With PET-OMat-S+D3(BJ) (machine-learned potential), we obtain for C50H60N4S2 [P-1] (at 4 GPa) a mean atomic volume of 7.5 Å³/atom. Experimentally, C50H60N4S2 (P-1) at ambient pressure has a volume of 9.71 Å³/atom (293 K, diffraction).
Calculations on BaAu3Ni2 intermetallic [P6/mmm, hexagonal] with r²SCAN yield a B0 of 108 GPa.
With r²SCAN, we obtain for Pb2ZnWO6 (lead zinc tungstate) [I4/m, tetragonal] a crystallographic density Dx of 9.839 g cm⁻³, a mean nearest-neighbor separation of 2.085 Å, a lattice constant a of 5.615 Å, a c-axis length of 8.132 Å and an average distance from the W site to its 6 nearest neighbors of 1.932 Å.
Calculations on Sc4CSeS2 [Imma, orthorhombic] (Imma order with 62% unlike pairs) with BEEF-vdW (remark: doubtful: it includes the strain energy of another functional's geometry) yield a total energy with respect to the Cmmm-ordered phase of 71.13 meV per atom.